compound & symmetry & case & expt. & method & remark & result \\
\hline
titanium trisulfide (TiS3) & - & 2D sheet & - & rev-vdW-DF2 & - & electron affinity 5.29 eV \\
trigonal Hg2SeTe & P3m1, trigonal & (11-20) face, film thickness 11.2 Å & - & PBE+D3(BJ) & - & VBM depth below vacuum 5.03 eV \\
rhombohedral MgGeBr6 & R3, rhombohedral & 2D sheet, 2 layers thick & - & DFT-LDA & doubtful & VBM depth below vacuum 7.26 eV \\
hexagonal boron phosphide (BP) & P-6m2, hexagonal & neutral O at an interstitial site (O_i), 36-atom supercell, P-rich conditions & - & DFT-LDA & doubtful: it includes the strain energy of another functional's geometry & defect formation enthalpy ΔHf -1.72 eV \\
hexagonal gallium nitride & - & (10-10) face, film thickness 5.5 Å & electron affinity 4.06 eV ((10-10) face, scanning tunnelling spectroscopy in vacuum) & DFT (PBEsol) & - & electron affinity 3.86 eV \\
hexagonal Si2CGe & P63mc, hexagonal & (10-10) face, film thickness 8.8 Å & - & PBE+D3(BJ) & - & DOS within ~0.2 eV of EF 0.368 states/eV per atom \\
monoclinic Al2B4P3N3 & C2, monoclinic & - & - & DFT (PBEsol) & - & volume per atom 10.4 Å3/atom \\
rhombohedral Cd5S2SeTe2 & R3m, rhombohedral & (11-20) face, film thickness 8.7 Å & - & DFT (PBEsol) & - & surface energy 0.26 J/m^2 \\
zincblende cadmium oxide & - & neutral Cd monovacancy (V_Cd), calculated in a cell of 32 atoms & - & revPBE & - & total spin moment per cell 1.997 μB; maximum site-projected spin moment 0.306 μB \\
orthorhombic Ga4InAs3Sb2 & Imm2, orthorhombic & (0 1 0) face, film thickness 8.5 Å & - & DFT (PBE) & - & electron affinity 4.15 eV \\
tetragonal Ni2ThGe2 & I4/mmm, tetragonal & +0.75% biaxial strain in the (001) plane, indexed on the ordered cell & - & r2SCAN meta-GGA & - & DOS within ~0.4 eV of EF 0.635 states/eV per atom \\
orthorhombic Zr3CN2 & Immm, orthorhombic & (0 1 0) face, film thickness 9.3 Å & - & DFT (PBEsol) & - & workfunction 2.63 eV \\
monoclinic MoWP3As & Cm, monoclinic & neutral As-on-Mo antisite defect (As_Mo), supercell size: 36 atoms, reference: pure elements & - & DFT-LDA & doubtful: it includes the strain energy of another functional's geometry & defect formation enthalpy ΔHf 3.74 eV \\
trigonal Mg2STe & P3m1, trigonal & (11-20) face, film thickness 6.4 Å & - & DFT-LDA & - & electron affinity 3.11 eV \\
orthorhombic PdTiSi2 & Pmc21, orthorhombic & (0 1 0) face, film thickness 14.3 Å & - & AM05 & doubtful: it includes the strain energy of another functional's geometry & surface energy 1.63 J/m^2 \\
GeHf2N4 & Pm & - & - & DFT (PBE) & doubtful: it includes the strain energy of another functional's geometry & enthalpy of formation -0.95 eV per atom \\
MoTe4Br & P-1 & Cl substituting for Te (site 3 of 4), 1 in 16 & - & r2SCAN+rVV10 & - & maximum site-projected spin moment 0.397 μB \\
Hf3S4Se2 & C2/m & - & - & PET-OMAD-S+D3(BJ) (machine-learned potential) & - & Hill-averaged shear modulus GH 32.98 GPa; VRH-averaged elastic modulus E 79.53 GPa; Poisson's ratio (Voigt–Reuss–Hill average) 0.206 \\
rhombohedral LuYO3 & R3c, rhombohedral & - & - & DFT (PBEsol) & doubtful & lattice constant c 14.83 angstrom; Lu–neighbour distance averaged over the 6 closest atoms 2.229 angstrom \\
tetragonal Ni2LaGe2 & I4/mmm, tetragonal & (1 0 0) face, film thickness 4.2 Å & - & DFT (PBEsol) & - & workfunction 3.93 eV \\
4H-silicon carbide & - & (10-10) face, 10.7-Å-thick slab passivated with hydrogen & - & HSE06@PBE & - & VBM depth below vacuum 5.61 eV \\
Sr5CaNb2O8 & I4/mmm & - & - & SevenNet-l3i5 (machine-learned potential) & doubtful: the cell and its end members may not have kept one structure & energy relative to the composition-weighted average of Ca3NbO4 and Sr3NbO4 in their Pm-3m forms 9.083 meV per atom \\
W3SeS5 & - & 2D sheet & - & optB88-vdW & - & calculated energy gap 1.81 eV \\
orthorhombic Pt2Mo & Immm, orthorhombic & (0 0 1) face, film thickness 16.5 Å & - & DFT (PBEsol) & - & mean nearest-neighbour (NN) spacing 2.696 angstrom; height difference between the highest and lowest nuclei in the film 14.95 angstrom; minimum nearest-neighbour distance 2.667 angstrom \\